First-principles data

iron rhodium antimonide FeRh2Sb (No. 139) by r2SCAN -> lowest optical phonon at the zone centre (negative if imaginary) 106.1 cm⁻¹
ordered CuHgInTe1.5S1.5 (No. 1) by MACE-MPA-0 (machine-learned potential) -> formation energy -0.3 eV per atom
face-centered cubic Pt, +2.25% biaxial strain parallel to (111) by optB86b-vdW -> density of states within about 0.2 eV of the Fermi level 1.796 states/eV per atom, mean Fermi velocity 4.145 10⁵ m/s, Drude plasma energy (mean over directions) 8.631 eV, Drude plasma energy (in the basal plane) 8.298 eV, Drude plasma energy (along c) 9.261 eV, resistivity times mean free path, ρλ (mean over directions) 3.715 10⁻¹⁶ Ω m²; vs experiment: unstrained Pt (Fm-3m): plasma energy = 5.15 eV (Drude fit by eye to infrared optical constants), plasma energy = 6.6 eV (300 K, infrared Drude fit); unstrained Pt (fcc, Fm-3m): plasma energy = 5.15 eV (optical)
CaAlNi4 intermetallic (No. 216), constrained to the CaMgNi4 lattice by PET-OMat-S (machine-learned potential) (remark: without LO-TO splitting) -> highest zone-center phonon 293 cm⁻¹
CsMg4PAs2 (No. 123), 1.5 GPa by vdW-DF-cx -> volume 25 Å³ per atom
Sc2C3N6 (No. 167) by r2SCAN -> volume 13 Å³ per atom
Sr2OTe (No. 129) by r2SCAN -> formation energy -2.5 eV per atom
MgPdNiIn intermetallic (No. 216) by HSE06 -> computed band gap 0.0 eV
FeRu3Ga12 intermetallic (No. 38) by HSE06 -> mean distance from Ru to its 9 nearest neighbours 2.543 Å
chalcostibite CuSbS2 (No. 62), -1.6% biaxial strain parallel to (001) by WC -> volume 20 Å³ per atom; vs experiment: unstrained CuSbS2 (Pnma): volume = 20.70 Å³/atom (diffraction)
LaHgSbO (No. 129) by PBEsol -> lowest optical phonon at the zone centre (negative if imaginary) 38.93 cm⁻¹
Hf3Au2 intermetallic (No. 139) by HSE06 -> volume 20 Å³ per atom
strontium lead bromide SrPbBr4 (No. 123) by MS1 -> electron effective mass 0.40 electron masses
TaMo5 intermetallic (No. 65), 5 GPa by r2SCAN -> lattice constant a 4.457 Å, lattice constant b 9.462 Å, lattice constant c 4.462 Å, density 11.66 g/cm³, mean distance to the nearest neighbour 2.719 Å, shortest distance from Mo to its first shell of neighbours 2.705 Å
HfNi4Cu intermetallic (No. 216) by MACE-MPA-0 (machine-learned potential) (remark: without LO-TO splitting) -> highest zone-center phonon 354 cm⁻¹
RbKMgGeO4 (No. 82) by PBEsol -> static dielectric constant 11
Ba3GeO5 (P-43m) by PBEsol+D3 (remark: doubtful) -> hole mass (harmonic mean over directions) 0.949 m_e
Zr3Ti2Zn intermetallic (No. 123) by HSE06 -> bulk modulus 103 GPa
Ba3Bi2O5Se (No. 123) by r2SCAN -> formation energy -2.0 eV per atom
calcium magnesium palladium oxide CaMgPd2O6 (No. 38) by mBEEF -> volume 11 Å³ per atom
Ti5Pt3 intermetallic (No. 65) by PET-MAD-S 1.6 (machine-learned potential) -> formation energy -0.7 eV per atom
V8Ir (I4/mmm) by WC -> computed band gap 0.0 eV
Fe2Co3Ni intermetallic (No. 99) by EAM (force field) (remark: without LO-TO splitting) -> highest zone-center phonon 309 cm⁻¹
titanium oxide Ti6O (No. 162), uniaxial strain ε = +1% along [11-20] by GFN1-xTB (tight binding) -> lowest optical phonon at the zone centre (negative if imaginary) 158.1 cm⁻¹
NbIrSi (F-43m) by r2SCAN -> shear modulus (Hill average) 92.58 GPa, Young's modulus (Hill average) 243.4 GPa, elastic constant C11 313.3 GPa, elastic constant C12 171.9 GPa, elastic constant C44 110.9 GPa
RuAl7 intermetallic (No. 10) by r2SCAN -> volume 15 Å³ per atom
strontium molybdenum oxide SrMoO4 (No. 141) by r2SCAN (remark: without LO-TO splitting) -> highest zone-center phonon 936 cm⁻¹; vs experiment: SrMoO4 (I41/a): highest zone-centre phonon = 888 cm⁻¹ (spontaneous Raman)
ordered W0.5Mo0.5S1.5Se0.5 (No. 156), 1 GPa by r²SCAN+D3(BJ) -> volume 18 Å³ per atom
barium lanthanum tantalum oxide Ba2LaTaO6 (No. 12) by ωB97X -> computed band gap 10.2 eV
indium oxide InO (No. 139), 2 GPa by M06-HF -> computed band gap 7.9 eV
ordered Rb1.5K0.5S (No. 115) by PBEsol -> electron effective mass 0.34 electron masses
TaCuAl intermetallic (No. 189), constrained to the TaIrAl lattice by r2SCAN -> computed band gap 0.0 eV